the (100) NiCuAl surface (space group I4mm) (d_slab = 4.4 Å) was studied in GGA-PBEsol, where its workfunction equals 4.5 eV.
Within MACE-MPA-0 (machine-learned potential), LaSc (space group P4/mmm) is found to have an incompressibility of 35 GPa.
Within DFT-LDA, the (100) NbTi surface (space group Cmmm) (d_slab = 9.7 Å) is found to have a workfunction of 3.2 eV.
GaScO3 (space group R-3) was studied in GGA-PBEsol, where its volume per atom equals 11 A^3/atom.
the (001) orthorhombic PdSn surface (d_slab = 12.6 Å) was studied in DFT-LDA, where its workfunction equals 4.5 eV.
Within r2SCAN+D3(BJ), Sc2InAlGaN5 (space group Cm) is found to have an electron band mass of 0.58 m₀.
Within GGA-PBE, LiVO3 (space group C2/c) is found to have a volume per atom of 16 A^3/atom.
Within GGA-PBEsol, GeTiO3 (space group R-3) is found to have a calculated bandgap of 1.1 eV.
Within revPBE+D3(BJ), the (11-20) In3Ga2AsSb4 surface (space group R3m) (d_slab = 4.5 Å) is found to have a calculated Eg^dir of 1.516 eV.
Within PBE+D3(BJ), Ta2W2SSe7 (space group Pm) is found to have an E_f of -0.7 eV per atom.
The (100) surface of RbAuS (space group Cmcm) (16.5 Å film) was studied in GGA-PBEsol, where its surface energy γ equals 0.2 J m-2.
Neutral Sn_Te (next to 2 Hf and 1 Sn) in HfSnSe2Te2 (space group Pm) (supercell size: 24 atoms) was studied in PBE+D3(BJ) (remark: doubtful: the average over energy may be far from the value at the Fermi level itself, and can even change the other way), where its electronic density of states near the Fermi level (within about 0.4 eV) equals 0.263 states/eV per atom.
Within r²SCAN, the (10-10) NiAs-type TiS surface (d_slab = 8.3 Å) is found to have an electronic density of states near the Fermi level (within about 0.2 eV) of 1.089 states/eV per atom.
Neutral v_Cd in B2 AgCd (Ag-rich case, periodic cell with 32 atoms) was studied in PET-MAD-S 1.6 (machine-learned potential), where its defect formation energy equals 0.8 eV.
Within GGA-PBEsol, the (11-20) surface of GaAl4P2Sb3 (space group R3m) (6.2 Å film) is found to have a workfunction of 5.0 eV.
IrCoGe2 (space group P21) was studied in GGA-PBEsol, where its shortest interatomic distance equals 2.362 Å.
A slab model of the (001) surface of CoSi (thickness ≈ 9 Å, Fe substituted for the outermost Co) was studied in GGA-PBE (remark: doubtful), where its workfunction equals 4.3 eV.
The (100) surface of TiSi (space group Cmmm) (9.0 Å film) was studied in r²SCAN, where its electronic density of states near the Fermi level (within about 0.2 eV) equals 0.737 states/eV per atom.
Cs2HfF6 (space group P-3m1) was studied in GGA-PBE, where its cell parameter a equals 6.477 Å, its c lattice constant equals 5.151 Å, its D_calc equals 4.954 g/cm3, its mean nearest-neighbour (NN) spacing equals 2.277 Å and its Cs–neighbour distance averaged over the 12 closest atoms equals 3.290 Å. Measurements on it find a = 6.39, c = 5 Å (diffraction).
the (11-20) WSiC2 surface (space group R3m) (d_slab = 7.8 Å) was studied in PET-OMAD-S (machine-learned potential), where its surface energy γ equals 2.2 J m-2.
Y2BiSbO7 (space group Imma) was studied in PW91, where its volume per atom equals 14 A^3/atom.
Li2TaNbO6 (space group R3) was studied in vdW-DF2, where its volume per atom equals 11 A^3/atom.
Within r²SCAN, a neutral In-on-Ag antisite in chalcopyrite AgInSe2 (space group I-42d) (32-atom cell) is found to have a mean radial displacement of the defect's first coordination shell (positive outward) of 0.207 Å and a maximum change in position of a host atom of 0.217 Å.
Within GGA-PBE, the (110) B2 NiAl surface (d_slab = 12.3 Å) is found to have a calculated bandgap of 0.0 eV. In the lab, bulk NiAl (CsCl structure, Pm-3m) shows a band gap of 0 eV (metallic, no gap).